First-principles data

Compound & Symmetry & System & experiment & Theory & Remark & Result \\
\hline
rhombohedral lithium nitrate & R3̄c & - & density 2.38 g/cm³ (given as specific gravity) & rev-vdW-DF2 & - & density 2.39 g/cm³; energy above competing phases -276 meV/atom \\
orthorhombic Al₃LiRu₂(010) surface & Cmmm & - & - & r²SCAN+rVV10 & - & surface energy 1.99 J/m2 \\
carbon in −1%-strained Al₃₈Ga₆In₄N₄₈ & - & - & - & VASP (PBEsol, Makov-Payne) & - & (+/−) depth 0.521 eV; correlation energy U 0.532 eV; optical ionisation energy 0.993 eV \\
MnGa4 & Im-3m & - & ordered moment 0.8 μB (cubic PtHg4 type, for Mn, 1.5 K, neutron powder diffraction) & r2SCAN & - & largest atomic moment 1.90 μB; magnetisation 0.00 T; size of the spin polarisation at Fermi level 0.0 %; lead of parallel spins over the best other order -148 meV per magnetic atom \\
tetragonal SiTeY & P4/nmm & - & - & r²SCAN+D4 & - & net magnetic moment 0.00 μB/atom \\
orthorhombic LaPd & Cmcm & - & - & PBE & - & net magnetic moment 0.00 μB/atom \\
ZrCl4 & Pca21 & - & - & r²SCAN with spin-orbit coupling, ΔSCF scaled to measurement & - & energy of Bi³⁺'s A band in absorption 3.54 eV \\
cubic IrLaSr & F4̄3m & - & - & PBE & - & formation energy -0.35 eV/atom \\
monoclinic ordered MgPtGe₀.₅Si₀.₅ & P2₁/m & - & - & r2SCAN & - & formation energy -0.71 eV/atom \\
orthorhombic potassium trichloride & Pbcn & - & - & r²SCAN+rVV10 & - & calculated least direct gap 2.70 eV \\
5% GaP-alloyed GaAs:Ge (N_Ge = 10^17.9 cm⁻³, T_growth = 1000 °C, anion share = 0) & - & - & - & our DFT code (r²SCAN) & - & log10 of the holes per cm³ 17.97; acceptor level 0.0363 eV; supersaturation -1.10 eV \\
hexagonal GeNiRh & P6̄2m & - & - & r2SCAN & - & density 10.07 g/cm³; energy above competing phases 33 meV/atom; cohesive energy 5.03 eV/atom; states at Fermi level 0.50 per eV per atom \\
BN: monolayer hexagonal BN with 2 N removed, structure bec736 & - & - & - & our DFT code (PBEsol) & - & energy from the start 0.00 eV \\
Cs & Fm-3m & (111) surface, another cut & - & r²SCAN+rVV10 & perhaps lowered by a distortion & surface energy 0.11 J/m2 \\
monoclinic Br₅In₃Sn & P2₁/m & - & - & r²SCAN+rVV10 & - & volume 32.1 Å³/atom \\
ThMn2Si2 & I4/mmm & (001) surface & - & PET-MAD & - & transition-state energy for splitting NH3 by a learned potential, which relaxed the structures 0.05 eV; adsorption energy of whole NH3 by a learned potential, which relaxed the structures -0.79 eV; energy of NH3's fragments side by side by a learned potential, which relaxed the structures -1.64 eV \\
Ba3CaNd8Pd4O20 & I4/m & no spin & - & r2SCAN & - & density 7.30 g/cm³ \\
HfO2: monoclinic HfO2 with 1 F and 2 H added, and 1 O removed, in charge state +1, structure 9ef34f & - & - & - & our DFT code (PBEsol) & - & energy from the start -0.38 eV \\
rhombohedral MgMoO₆Pb₂ & R3 & - & - & r2SCAN & - & density 8.21 g/cm³; energy above competing phases 50 meV/atom; cohesive energy 4.98 eV/atom \\
TiC on 2.1 nm HfO2 and 0.5 nm SiO2, cap plane with 1 Al, oxygen plane with 3 vacant, contact plane with 4 vacant, second plane with 3 N and 1 O & - & - & - & drift-diffusion with the PBEsol/HSE06 barrier & - & threshold voltage 0.709 V; channel charge 0.351 10¹²/cm² \\
tetragonal AlNaSe₂ & I4/mcm & neutral vacant Al site (Va_Al), Al-rich & - & r2SCAN & - & formation energy 4.88 eV \\
Sr2PbHf2O7 & I4/mmm & - & - & HSE06 & - & calculated band gap 4.58 eV \\
tetragonal B₂Ir₂Re & I4/mmm & - & - & LDA & - & density 17.93 g/cm³; states at Fermi level 0.50 per eV per atom \\
orthorhombic RuScSi & Pnma & - & - & PBEsol & - & density 6.15 g/cm³; states at Fermi level 0.84 per eV per atom \\
trigonal Br₃Cd₂(0001) surface & P3̄m1 & - & - & r²SCAN+rVV10 & - & surface energy 0.10 J/m2 \\
orthorhombic Ga₂RuTh & Cmcm & - & - & r2SCAN & - & volume 19.4 Å³/atom \\
triclinic caesium niobate & P1̄ & - & - & r²SCAN+rVV10 & - & Debye mean of the sound speeds 1.93 km/s; highest sound speed in any direction 4.61 km/s; lowest sound speed in any direction 1.08 km/s; acoustic impedance of a polycrystal 15.7 MRayl; least lattice thermal conductivity at 300 K by Cahill's model 0.51 W/(m K) \\
orthorhombic cesium metaarsenite & Pbcm & - & - & r2SCAN & - & net magnetic moment 0.00 μB/atom \\
tetragonal PPt₅Sn & P4/mmm & - & - & r²SCAN, harmonic & - & lowest optical phonon at Γ (negative if imaginary) by r2SCAN 50 cm⁻¹; highest phonon at Γ without the LO shift by r2SCAN 345 cm⁻¹; lowest phonon among the waves that double the cell (negative if imaginary) by r2SCAN 23 cm⁻¹; most imaginary phonon (negative, or 0 if there is none) by r2SCAN 0 cm⁻¹; top of the phonon spectrum by r2SCAN 361 cm⁻¹; mean phonon frequency by r2SCAN 130 cm⁻¹ \\
Al2O3: the α-Al2O3(0001) surface with 1 C, 1 F, 1 O and 1 H added, structure e4b721 & - & - & - & our DFT code (PBEsol) & - & energy from the start -7.93 eV \\
orthorhombic cerium monosilicide & Cmcm & - & CeSi (orthorhombic FeB-type, Pnma): saturation moment per atom 0.875 μB (single crystal) & PBE & - & largest atomic moment 0.75 μB; magnetisation 0.00 T; size of the spin polarisation at Fermi level 0.0 %; lead of parallel spins over the best other order -4 meV per magnetic atom \\
La2Rh2Pb & Cmmm & (010) surface & - & PET-MAD, on structures that it relaxed and DFT didn't & on the La side of (010), nearest to Rh & barrier to splitting gaseous N2 by a learned potential, which relaxed the structures 0.59 eV; barrier to splitting adsorbed N2 by a learned potential, which relaxed the structures 1.10 eV; transition-state energy for splitting N2 by a learned potential, which relaxed the structures 0.59 eV; energy of N2's fragments side by side by a learned potential, which relaxed the structures -0.66 eV \\